Compound & Space group & Case & Functional & Result & expt. \\
\hline
Pd$_{2}$TeSe & #187 & at 3 GPa & DFT (PBEsol) & unit-cell parameter a 4.237 Å; c 17.34 Å; ρ 7.752 g/cm³; average nearest-neighbor distance 2.492 Å & - \\
Al$_{6}$Sb$_{5}$As & #6 & -1.5% uniaxial strain along [100] & DFT (PBEsol) & unit-cell parameter a 7.342 Å; b lattice parameter 4.331 Å; c 10.56 Å; ρ 4.181 g/cm³; average nearest-neighbor distance 2.593 Å; smallest first-neighbour distance of aluminum 2.484 Å & - \\
Zn$_{5}$SeTe$_{4}$ & #44 & +1.5% biaxial strain in the (001) plane & DFT (r2SCAN) & unit-cell parameter a 4.328 Å; b lattice parameter 21.64 Å; c 5.908 Å; ρ 5.501 g/cm³; average nearest-neighbor distance 2.583 Å; smallest first-neighbour distance of zinc 2.479 Å & - \\
ZrMoS$_{4}$ & #187 & +0.8% uniaxial strain along [0001] & PBE+D3(BJ) & unit-cell parameter a 3.335 Å; c 12.12 Å; ρ 4.488 g/cm³; average nearest-neighbor distance 2.485 Å; smallest first-neighbour distance of zirconium 2.525 Å; maximum first-shell bond length around zirconium 2.525 Å & - \\
GeSi2N4 & P21/m & - & DFT (PBEsol) & unit-cell parameter a 7.742 Å; b lattice parameter 2.965 Å; c 7.774 Å; ρ 3.958 g/cm³; average nearest-neighbor distance 1.748 Å; conventional unit-cell parameter β 119.6 deg & - \\
SbVSe$_{4}$ & - & 2D form, -0.8% uniaxial strain in its plane, at right angles to a shortest lattice vector & DFT (PBEsol) & unit-cell parameter a 3.552 Å; b lattice parameter 6.574 Å; average nearest-neighbor distance 2.515 Å; distance between the outermost atomic planes 3.084 Å; smallest first-neighbour distance of antimony 2.711 Å; maximum first-shell bond length around antimony 2.727 Å & - \\
TiSeTe & #187 & - & rev-vdW-DF2 & unit-cell parameter a 3.582 Å; c 13.17 Å; ρ 5.772 g/cm³; average nearest-neighbor distance 2.686 Å & TiSeTe (CdI2 type, P-3m1): density 5.79 g/cm³ (X-ray diffraction) \\
CuInO$_{2}$ & #156 & -1.5% biaxial strain in the (0001) plane & DFT (PBE) & unit-cell parameter a 3.424 Å; c 5.590 Å; ρ 6.154 g/cm³; average nearest-neighbor distance 2.072 Å; smallest first-neighbour distance of copper 2.011 Å; maximum first-shell bond length around copper 2.280 Å & - \\
Zn5STe4 & R3m & +1.2% biaxial strain in the (0001) plane & DFT (PBEsol) & unit-cell parameter a 4.252 Å; c 50.96 Å; ρ 5.429 g/cm³; average nearest-neighbor distance 2.547 Å; smallest first-neighbour distance of tellurium 2.612 Å; maximum first-shell bond length around tellurium 2.628 Å & - \\
YScInN$_{3}$ & #156 & -3% uniaxial strain along [0001] & DFT (PBEsol) & unit-cell parameter a 3.345 Å; c 7.711 Å; ρ 6.460 g/cm³; average nearest-neighbor distance 2.296 Å; smallest first-neighbour distance of scandium 2.241 Å; maximum first-shell bond length around scandium 2.309 Å & - \\
BaAgV$_{2}$F$_{11}$ & #87 & - & PBE+U & unit-cell parameter a 8.120 Å; c 11.69 Å & - \\
TaVC$_{2}$ & #187 & -1% uniaxial strain along [0001] & DFT (PBE) & unit-cell parameter a 3.046 Å; c 5.015 Å; ρ 10.54 g/cm³; average nearest-neighbor distance 2.133 Å; smallest first-neighbour distance of tantalum 2.218 Å; maximum first-shell bond length around tantalum 2.218 Å & - \\
monoclinic Hg7SeSTe5 & Cm & -0.75% biaxial strain in the (001) plane & DFT (LDA) & unit-cell parameter a 19.19 Å; b lattice parameter 4.442 Å; c 10.98 Å; ρ 8.202 g/cm³; average nearest-neighbor distance 2.677 Å; smallest first-neighbour distance of tellurium 2.754 Å & - \\
V$_{2}$O$_{5}$ & #139 & at 4 GPa & DFT (PBEsol) & unit-cell parameter a 4.915 Å; c 8.575 Å; ρ 2.916 g/cm³; average nearest-neighbor distance 1.761 Å; smallest first-neighbour distance of vanadium 1.727 Å; maximum first-shell bond length around vanadium 1.787 Å & V2O5 (Pmmn) at ambient pressure: density 3.32 g/cm³ (293 K) \\
Ca$_{2}$TiPbO$_{6}$ & #123 & - & DFT (PBEsol) & unit-cell parameter a 4.036 Å; c 8.040 Å; ρ 5.468 g/cm³; average nearest-neighbor distance 2.111 Å & - \\
hexagonal Y166 & P6/mmm, #191 & +2.4% uniaxial strain along [0001] & DFT (PBE) & unit-cell parameter a 5.434 Å; c 9.206 Å; ρ 7.976 g/cm³; average nearest-neighbor distance 2.780 Å; smallest first-neighbour distance of manganese 2.717 Å; maximum first-shell bond length around manganese 2.823 Å & unstrained YMn6Sn6 (P6/mmm): a = 5.535, c = 9.03 Å \\